DFT results

PBEsol+SOC run on L12 PtNi₃ [Pm-3m, #221], +2% equibiaxial strain in (111), other strain components zero finished: D(E) averaged from about 0.2 eV below to about 0.2 eV above E_F = 1.707 states/eV per atom, largest on-site spin moment = 0.670 μB, largest orbital moment magnitude on any atom = 0.110 μB
WC run on tetragonal NiAgAl₄ [P4/mmm, #123] finished: D(E) averaged from about 0.2 eV below to about 0.2 eV above E_F = 0.356 states/eV per atom
r²SCAN+rVV10 run on monoclinic W₂ReSSe₅ [Cm, #8], -1.5% biaxial strain parallel to (001) finished: D(E) averaged from about 0.2 eV below to about 0.2 eV above E_F = 0.379 states/eV per atom
SCAN run on cubic Hf₂Co₆B [Fm-3m, #225], +1.5% equibiaxial strain in (001), other strain components zero finished: D(E) averaged from about 0.2 eV below to about 0.2 eV above E_F = 0.264 states/eV per atom, spin polarization near the Fermi level = -85.15 %, largest on-site spin moment = 0.815 μB
vdW-DF-cx run on Mg2ScAs2 [P-3m1], -3% biaxial strain in the (10-10) plane finished: D(E) averaged from about 0.2 eV below to about 0.2 eV above E_F = 0.439 states/eV per atom
r2SCAN run on rhombohedral Co₄PtRh₃ [R3m, #160], lattice fixed to that of Co₄PtMn₃ finished: D(E) averaged from about 0.2 eV below to about 0.2 eV above E_F = 1.085 states/eV per atom, spin polarization near the Fermi level = -47.13 %, largest on-site spin moment = 2.149 μB
PBEsol run on orthorhombic Pd₂PtCu₅ [Cmmm, #65] finished: D(E) averaged from about 0.2 eV below to about 0.2 eV above E_F = 0.519 states/eV per atom
r²SCAN+D3(BJ) run on rhombohedral tantalum(IV) sulfide [R-3m, #166], uniaxially strained by -1% along [11-20] finished: D(E) averaged from about 0.2 eV below to about 0.2 eV above E_F = 0.489 states/eV per atom, ⟨v_F⟩ = 5.416 10⁵ m/s, strain energy per atom = 1.022 meV per atom, uniaxial stress (tension positive) = -1.647 GPa
LDA run on tetragonal CoPt₂ [I4/mmm, #139], -1% biaxial strain parallel to (001) finished: D(E) averaged from about 0.2 eV below to about 0.2 eV above E_F = 0.966 states/eV per atom, ⟨v_F⟩ = 4.338 10⁵ m/s, spin polarization near the Fermi level = -34.21 %, largest on-site spin moment = 1.873 μB
HSE06 run on Co3CuN [Pm-3m] finished: D(E) averaged from about 0.2 eV below to about 0.2 eV above E_F = 0.133 states/eV per atom, spin polarization near the Fermi level = -32.56 %, largest on-site spin moment = 1.893 μB
LDA run on MnFe2B4 [Immm] finished: D(E) averaged from about 0.2 eV below to about 0.2 eV above E_F = 0.748 states/eV per atom, spin polarization near the Fermi level = -14.02 %, largest on-site spin moment = 0.817 μB
LDA run on orthorhombic Fe₅CoPd₄ [Cmmm, #65] finished: D(E) averaged from about 0.2 eV below to about 0.2 eV above E_F = 0.796 states/eV per atom, spin polarization near the Fermi level = -60.72 %, largest on-site spin moment = 2.908 μB
optB88-vdW run on CoNi5 [C2/m] finished: D(E) averaged from about 0.2 eV below to about 0.2 eV above E_F = 1.290 states/eV per atom, spin polarization near the Fermi level = -75.70 %, largest on-site spin moment = 1.662 μB
PBEsol run on monoclinic Ca₂NiN₂ [C2/m, #12], uniaxially strained by +0.5% along [010] finished: D(E) averaged from about 0.2 eV below to about 0.2 eV above E_F = 0.399 states/eV per atom, strain energy per atom = 0.203 meV per atom, uniaxial stress (tension positive) = 0.919 GPa
HSE06 run on tetragonal Ca₂MgNi₄Al₃ [P-4m2, #115], uniaxially strained by +1.6% along [001] (remark: doubtful: the run may have ended in a false, metastable or unconverged electronic or spin state) finished: D(E) averaged from about 0.2 eV below to about 0.2 eV above E_F = 0.339 states/eV per atom
BEEF-vdW run on monoclinic RbCo₃O₆ [C2/m, #12], +1% biaxial strain parallel to (010) finished: D(E) averaged from about 0.2 eV below to about 0.2 eV above E_F = 0.660 states/eV per atom, spin polarization near the Fermi level = -92.21 %, largest on-site spin moment = 0.533 μB
HSE06 run on Rh4CoAl5 [P4/mmm] finished: D(E) averaged from about 0.2 eV below to about 0.2 eV above E_F = 0.150 states/eV per atom, spin polarization near the Fermi level = 34.27 %, Voigt–Reuss–Hill shear modulus = 119.5 GPa, Hill-averaged Young's modulus = 298.6 GPa, C11 = 362.9 GPa, C12 = 114.1 GPa
LDA run on ZrPd2CoSi4 [Pm] finished: D(E) averaged from about 0.2 eV below to about 0.2 eV above E_F = 0.386 states/eV per atom
PBEsol run on tetragonal CoAu₅ [P4/mmm, #123], -0.75% biaxial strain parallel to (001) finished: D(E) averaged from about 0.2 eV below to about 0.2 eV above E_F = 0.716 states/eV per atom, spin polarization near the Fermi level = -64.56 %, largest on-site spin moment = 1.791 μB, MAE (positive for easy axis) = 0.056 meV per atom, magnetocrystalline anisotropy energy density (positive for an easy axis) = 0.562 MJ/m³, orbital contribution to the magnetic moment of the most magnetic element = 0.060 μB
LDA (VWN) run on Co3GaGe2 [P6/mmm] finished: D(E) averaged from about 0.2 eV below to about 0.2 eV above E_F = 0.886 states/eV per atom, spin polarization near the Fermi level = -22.78 %, largest on-site spin moment = 0.136 μB
OFR2 run on tetragonal Pt₈Al [I4/mmm, #139] finished: D(E) averaged from about 0.2 eV below to about 0.2 eV above E_F = 0.891 states/eV per atom
HSE06 run on NbRuSi [P-62m] finished: D(E) averaged from about 0.2 eV below to about 0.2 eV above E_F = 0.476 states/eV per atom
r2SCAN run on tetragonal CuFeBi [P4/nmm, #129], uniaxially strained by +0.8% along [001] finished: D(E) averaged from about 0.2 eV below to about 0.2 eV above E_F = 0.405 states/eV per atom, spin polarization near the Fermi level = -23.27 %, largest on-site spin moment = 2.962 μB, orbital contribution to the magnetic moment of the most magnetic element = 0.098 μB, strain energy per atom = 0.227 meV per atom, uniaxial stress (tension positive) = 0.340 GPa
OFR2 run on cubic TaRu₂In [Fm-3m, #225], shear strain of +2.25% between the [110] and [001] directions (remark: doubtful: the average over energy may be far from the value at the Fermi level itself, and can even change the other way) finished: D(E) averaged from about 0.2 eV below to about 0.2 eV above E_F = 0.143 states/eV per atom
PBEsol+SOC run on tetragonal Co₃Sn₂Sb [P4/mmm, #123] (remark: doubtful) finished: D(E) averaged from about 0.2 eV below to about 0.2 eV above E_F = 1.169 states/eV per atom
HSE06 run on cubic NbCoCu₄ [F-43m, #216] finished: D(E) averaged from about 0.2 eV below to about 0.2 eV above E_F = 0.155 states/eV per atom
SOGGA11 run on FeI4 [I-42m] finished: D(E) averaged from about 0.2 eV below to about 0.2 eV above E_F = 0.828 states/eV per atom, spin polarization near the Fermi level = 96.72 %, largest on-site spin moment = 3.192 μB
BLYP run on L12 Ni₃Fe finished: D(E) averaged from about 0.2 eV below to about 0.2 eV above E_F = 0.721 states/eV per atom, spin polarization near the Fermi level = -59.68 %, largest on-site spin moment = 2.772 μB [lab value: ordered moment 2.97 μB (for Fe, neutron diffraction)]
TPSS run on rhombohedral Pb₂MgSn₂S₅ [R-3m, #166] finished: D(E) averaged from about 0.2 eV below to about 0.2 eV above E_F = 0.019 states/eV per atom
LDA run on In3AuAl3Ge2 [P-62m], -2.4% biaxial strain in the (10-10) plane finished: D(E) averaged from about 0.2 eV below to about 0.2 eV above E_F = 0.353 states/eV per atom
LDA run on In3AlP4 [R-3m], -3% uniaxial strain along [0001] finished: D(E) averaged from about 0.2 eV below to about 0.2 eV above E_F = 0.476 states/eV per atom
PBEsol run on tetragonal Ti₅N₄ [I4/m, #87], lattice fixed to that of Hf₅N₄ finished: D(E) averaged from about 0.2 eV below to about 0.2 eV above E_F = 0.521 states/eV per atom